DFT results

Compound  Space group  System  Method  Result  experimental value
Nb<sub>3</sub>SnB<sub>2</sub>  P6<sub>3</sub>/mmc  -  DFT-r2SCAN  worst-axis ρ<sub>0λ</sub> 37.4 ×10⁻¹⁶ Ω m²  -
CrPd<sub>12</sub>Te<sub>3</sub>  P4/mmm  -  DFT-r2SCAN  N(E<sub>F</sub>) including spin-orbit coupling 0.88 per eV per atom  -
InSnBr<sub>2</sub>Cl  Imm2  -  r2SCAN+rVV10  Cl NQCC (absolute value) 23.9 MHz; maximum chlorine nuclear quadrupole resonance (NQR) frequency 13.0 MHz  -
SrLa<sub>2</sub>TiN<sub>4</sub>  Cmcm  -  DFT-r2SCAN  second-order elastic constant C<sub>44</sub> 22.5 GPa; second-order elastic constant C<sub>55</sub> 61.1 GPa; second-order elastic constant C<sub>66</sub> 24.5 GPa  -
silicon monoarsenide  R-3m  -  r2SCAN+rVV10 shifted to the HSE06 gap  theoretical absorption threshold measured from the band-gap energy 1.38 eV; E<sub>onset</sub> (direct absorption, α = 10/μm) 2.73 eV; 589 nm absorption coefficient due to k-conserving transitions 0.00 per μm; photovoltaic efficiency limit of a 0.5 μm film from direct optical transitions 5.2 %  -
Rb<sub>2</sub>CeUN<sub>4</sub>  P2/m  -  DFT-r2SCAN  energy offset between the first and second valence bands 0.42 eV  -
Hf<sub>2</sub>Mn  P-3m1  -  DFT-r2SCAN  Mn NQCC (absolute value) 32.6 MHz; maximum manganese nuclear quadrupole resonance (NQR) frequency 9.79 MHz  -
BaBiVO<sub>5</sub>  P-1  -  DFT-r2SCAN  electric field gradient V<sub>zz</sub> at Ba 8.28 ×10²¹ V/m²; η<sub>Q</sub>(Ba) 0.25; Ba NQCC (absolute value) 47.2 MHz; maximum barium nuclear quadrupole resonance (NQR) frequency 23.9 MHz; electric field gradient V<sub>zz</sub> at Bi -77.0 ×10²¹ V/m²; η<sub>Q</sub>(Bi) 0.37  -
Ba<sub>2</sub>MgGa<sub>2</sub>P<sub>4</sub>  C2/m  -  DFT-HSE06  theoretical minimum direct band gap 1.19 eV; theoretical band-gap energy (incl. SOC) 0.91 eV  -
Mg<sub>2</sub>In<sub>2</sub>Se<sub>4</sub>S  P-3m1  -  r2SCAN+rVV10 shifted to the HSE06 gap  theoretical absorption threshold measured from the band-gap energy 0.45 eV; E<sub>onset</sub> (direct absorption, α = 10/μm) 3.17 eV; 589 nm absorption coefficient due to k-conserving transitions 0.94 per μm; photovoltaic efficiency limit of a 0.5 μm film from direct optical transitions 20.0 %  -
Ba<sub>2</sub>Au<sub>4</sub>Sn<sub>3</sub>Bi  P-4m2  Sn-119 Mossbauer data  DFT-r2SCAN  mean IS (vs. CaSnO<sub>3</sub> or SnO<sub>2</sub>) 2.10 mm/s  -
LaAuCd<sub>2</sub>  Cmcm  -  DFT-r2SCAN  energy width ΔE of the hyperbolic window 0.00 eV; average imaginary part of the interband relative permittivity (800–2500 nm) 32  -
Rb<sub>3</sub>TbSb<sub>2</sub>Te<sub>6</sub>  C2/m  -  r2SCAN+rVV10  first-neighbor distance r(Sb–Te) 3.09 Å; first-neighbor distance r(Tb–Te) 3.11 Å; first-neighbor distance r(Rb–Te) 3.62 Å  -
Rb<sub>2</sub>ZrSe<sub>3</sub>  Cmcm  -  r2SCAN+rVV10  volume per atom 33.9 Å3/atom  -
K<sub>2</sub>MgHfS<sub>4</sub>  P2/m  -  DFT-r2SCAN  formation energy -1.71 eV atom⁻¹  -
C<sub>22</sub>H<sub>22</sub>Cl<sub>2</sub>S<sub>2</sub>  P-1  -  DFT-HSE06  theoretical E<sub>g</sub> 3.25 eV  -
magnesium zirconium trioxide  R3c  -  DFT-r2SCAN  Zr NQCC (absolute value) 23.4 MHz; maximum zirconium nuclear quadrupole resonance (NQR) frequency 7.02 MHz; electric field gradient V<sub>zz</sub> at O -1.65 ×10²¹ V/m²; η<sub>Q</sub>(O) 0.10; O NQCC (absolute value) 1.02 MHz; maximum oxygen nuclear quadrupole resonance (NQR) frequency 0.305 MHz  -
C<sub>12</sub>H<sub>12</sub>N<sub>4</sub>  P2<sub>1</sub>/c  -  DFT-HSE06  theoretical minimum direct band gap 3.75 eV; theoretical band-gap energy (incl. SOC) 3.75 eV  -
Ti<sub>5</sub>WZn<sub>4</sub>  P4/mmm  -  DFT-r2SCAN  N_3d(E<sub>F</sub>) of Ti in states/(eV·Ti atom) 0.74; N_5d(E<sub>F</sub>) of W in states/(eV·W atom) 0.54; N_3d(E<sub>F</sub>) of Zn in states/(eV·Zn atom) 0.010  -
Ni<sub>3</sub>PdN  Pm-3m  -  DFT-r2SCAN  free-carrier plasma frequency 4.41 eV; square root of the mean-square Fermi velocity 2.58 ×10⁵ m/s; product of electrical resistivity ρ and carrier mean free path λ 7.87 ×10⁻¹⁶ Ω m²; charge-current spin polarization P<sub>j</sub> 14 %  -
AcCoC<sub>2</sub>  Amm2  -  DFT-r2SCAN  density of states at the Fermi energy 0.30 per eV per atom  -
CuFe<sub>2</sub>Cl<sub>6</sub>  Cc  -  r2SCAN+U+rVV10  magnetic moment per atom 0.00 μB per atom  -
SrRhAuGa<sub>2</sub>  P4/nmm  -  DFT-r2SCAN  Bader volume averaged over Sr sites 18.3 Å3; Bader volume averaged over Rh sites 21.6 Å3; Bader volume averaged over Au sites 28.3 Å3; Bader volume averaged over Ga sites 16.4 Å3  -
ScPaTiO<sub>6</sub>  P-31c  -  DFT-HSE06  theoretical minimum direct band gap 4.41 eV; theoretical band-gap energy (incl. SOC) 4.30 eV; theoretical minimum direct band gap with spin-orbit coupling 4.37 eV  -
V<sub>4</sub>SnC<sub>2</sub>Sb  P-6m2  -  DFT-r2SCAN  free-carrier plasma frequency 4.11 eV; square root of the mean-square Fermi velocity 3.81 ×10⁵ m/s; product of electrical resistivity ρ and carrier mean free path λ 11.9 ×10⁻¹⁶ Ω m²; lowest Drude plasma frequency 2.85 eV; maximum Drude plasma frequency 4.61 eV; product of bulk resistivity and mean free path (ρ<sub>0λ</sub>) along the optimal axis 9.04 ×10⁻¹⁶ Ω m²  -
Y<sub>2</sub>Ir<sub>4</sub>AlSi<sub>3</sub>  P-4m2  -  DFT-r2SCAN  average Y Bader charge 1.83 e; average Ir Bader charge -2.18 e; average Al Bader charge 2.02 e; average Si Bader charge 1.01 e  -
Tl2UO2Cl4  C2/m  -  r2SCAN shifted to the HSE06 gap + SOC  refractive index n for 589 nm light polarised at 48° to the c axis 1.96; refractive index along the b axis at 589 nm 2.01; RI at 589 nm (vibration direction 38° from a) 2.03  -
Nb<sub>3</sub>MnGa<sub>2</sub>C<sub>2</sub>  P3m1  -  DFT-r2SCAN  average Nb Bader charge 1.27 e; average Mn Bader charge 0.88 e; average Ga Bader charge -0.58 e; average C Bader charge -1.76 e  -
Na2AgCuCl5  Cmc21  -  r2SCAN+U  free-carrier plasma frequency 0.78 eV; square root of the mean-square Fermi velocity 1.13 ×10⁵ m/s; product of electrical resistivity ρ and carrier mean free path λ 104 ×10⁻¹⁶ Ω m²; lowest Drude plasma frequency 0.35 eV; maximum Drude plasma frequency 1.09 eV; product of bulk resistivity and mean free path (ρ<sub>0λ</sub>) along the optimal axis 65.2 ×10⁻¹⁶ Ω m²  -
K2Rh2USe6  C2/m  -  r2SCAN+rVV10  m<sub>e</sub>* at 4° from a 0.95 m0; electron effective mass along the b axis 1.3 m0; effective electron mass at 4° to the ab-plane normal 3.9 m0  -
C12H12CuN10O6  P-1  -  r2SCAN+rVV10  volume per atom 9.8 Å3/atom  volume = 10.34 Å³/atom (173 K, diffraction)
SrCaTi2O6  Cmcm  -  r2SCAN shifted to the HSE06 gap  refractive index n along [100] at λ = 589 nm 2.31; refractive index along the b axis at 589 nm 2.34; RI at 589 nm (along c) 2.31  -